formula  symmetry  system  theory  remark  result  observed
YMn2Si2  I4/mmm  double counting: fixed, kelvin: 600  PBEsol+DMFT at 600 K with a fixed double counting  -  magnetic-ion contribution to the states at the poorer edge of the DMFT gap (0 if there is no gap or a wide band sets it) 0.0 %; DMFT average long-lived local moment per Mn atom 2.1 μ_B  -
silver orthoborate  R32  -  HSE06  -  calculated band-gap energy 0.00 eV  -
ordered In0.5Ga0.5N  I-42d  -  r2SCAN  -  E_form -0.34 eV/atom  -
titanium(III) phosphate  I41/amd  -  r2SCAN  -  maximum atomic magnetic moment μ_max 0.78 μ_B; saturation magnetic polarisation Js 0.19 T; energy gain of the FM state over the most stable alternative spin configuration 0.0 meV per magnetic atom  -
RhIrSi  Pnma  -  r2SCAN  -  E_form -0.64 eV/atom  -
CsPb2Br2Cl3  C2/c  -  PBE  -  calculated minimum direct energy gap 3.61 eV  -
LiNi3H4  Pm-3n  -  r2SCAN  -  calculated density 5.80 g/cm³; energy of cohesion 3.17 eV/atom; DOS at the Fermi level 0.266 per eV per atom  -
AgNiCl4  P2/m  -  r2SCAN+U+rVV10  -  calculated band-gap energy 0.10 eV  -
CsCeYbF6  F-43m  -  r2SCAN+U  -  calculated density 4.76 g/cm³; signed distance to the hull of all other phases (positive above) 76 meV/atom  -
zinc-blende cadmium telluride  F-43m  -  HSEsol  -  cell volume per atom 34.1 Å³/atom  volume 34.01 Å³/atom (diffraction)
Pr3Ru3I  P-62m  -  r2SCAN  4f moments left out; the magnetic order is undecided  maximum atomic magnetic moment μ_max 0.55 μ_B; saturation magnetic polarisation Js 0.08 T; unsigned degree of spin polarisation at EF 13 %; energy gain of the FM state over the most stable alternative spin configuration 5 meV per magnetic atom  -
chromium arsenate  I41md  -  HSE06  -  cell volume per atom 9.5 Å³/atom  -